Crystal	Symmetry	System	Theory	Remark	Magnetic moment per atom [Bohr magnetons per atom]	measured
NaCuCr<sub>2</sub>F<sub>8</sub>	Immm	-	DFT (PBEsol)	-	0.50	-
Li<sub>4</sub>Fe<sub>3</sub>CoS<sub>8</sub>	R-3m	-	vdW-DF-C09	-	0.19	-
bcc Fe	Im-3m	-2.4% [001] uniaxial strain	DFT (PBEsol)	-	2.10	unstrained Fe (Im-3m): saturation moment per atom = 2.22 μB (bulk)
WMo<sub>2</sub>VSe<sub>8</sub>	P-6m2	-	DFT (PBEsol)	-	0.07	-
Mn<sub>6</sub>ZnGeC<sub>2</sub>	P4/mmm	+1% [001] uniaxial strain	DFT-LDA	-	0.71	-
Ni<sub>3</sub>Al	P4/mmm	same cell size and shape as Cu<sub>3</sub>Al	DFT (PBEsol)	-	0.18	unstrained Ni3Al (L12, Pm-3m): saturation moment per atom = 0.0575 μB
Mn<sub>3</sub>Fe<sub>4</sub>AgO<sub>12</sub>	C2/m	-	PBE+U	-	0.11	-
PdCo2	P63/mmc	-	DFT (PBE)	-	1.34	-
TiVCN	P3m1	-	LDA (VWN)	-	0.00	-
TiCs2PCl	#187	-	DFT (PBEsol)	-	0.38	-
NaFeHf<sub>2</sub>F<sub>11</sub>	C2/m	-	r2SCAN meta-GGA	-	0.27	-
double perovskite Ba2NiMoO6	Fm-3m	at 4 GPa	DFT (PBE)	-	0.20	-
BaAgFeF<sub>6</sub>	P-31c	-	r2SCAN meta-GGA	-	0.56	-
MnSe	Fm-3m	-	r2SCAN meta-GGA	-	2.50	-
MnZnO<sub>2</sub>	P3m1	ferromagnetic order	DFT (PBE)	-	1.24	-
SrCo<sub>2</sub>P<sub>2</sub>	I4/mmm	+0.8% [001] uniaxial strain	DFT-LDA	-	0.00	-
ScHfMn<sub>4</sub>	F-43m	-	rev-vdW-DF2	-	0.31	-
FeCo<sub>4</sub>	C2/m	+2% [100] uniaxial strain	DFT (PBEsol)	-	1.79	unstrained Fe0.2Co0.8 (alloy): saturation moment per atom = 1.95 μB
MnFe<sub>4</sub>B<sub>2</sub>P	I4/mcm	-	MS2	-	1.14	MnFe4B2P (alloy, tetragonal Cr5B3 type, I4/mcm): saturation moment per atom = 0.9387 μB (5 K, SQUID magnetometry)
Fe<sub>2</sub>PtNi	Cmmm	biaxial ε<sub>∥</sub> = -3%, (010) plane	r2SCAN meta-GGA	-	1.66	-
FeI<sub>3</sub>O<sub>9</sub>	P6<sub>3</sub>	-	DFT (PBE)	not the ground state	0.38	-
V<sub>2</sub>Pt<sub>3</sub>SSe<sub>9</sub>	P3m1	-	rVV10	-	0.17	-
Cr2Sn2O7	I41/amd	-	r2SCAN meta-GGA	-	0.00	-
CrFeB<sub>2</sub>	Pmc2<sub>1</sub>	-	DFT (PBEsol)	-	0.47	-
KNaMnF5	C2/m	-	r2SCAN meta-GGA	-	0.50	-
MnFeNi<sub>2</sub>	P4/mmm	biaxial ε<sub>∥</sub> = -1%, (001) plane	DFT (PBEsol)	-	0.00	-
Mn<sub>2</sub>SSe	P3m1	same cell size and shape as Zn<sub>2</sub>SSe	BLYP	-	2.47	-
LiMnAs	P4/nmm	biaxial ε<sub>∥</sub> = -0.5%, (001) plane	DFT (PBEsol)	-	0.00	-
KRuO<sub>4</sub>	I4<sub>1</sub>/a	-	r2SCAN meta-GGA	-	0.17	-
CuCoPtNi	Pmmm	biaxial ε<sub>∥</sub> = -1.5%, (100) plane	DFT (PBEsol)	-	0.64	-
Na<sub>2</sub>NiO<sub>2</sub>	P-3m1	-	vdW-DF-cx	-	0.25	-
Co<sub>3</sub>PtNi<sub>3</sub>	R3m	-	revPBE	-	1.03	-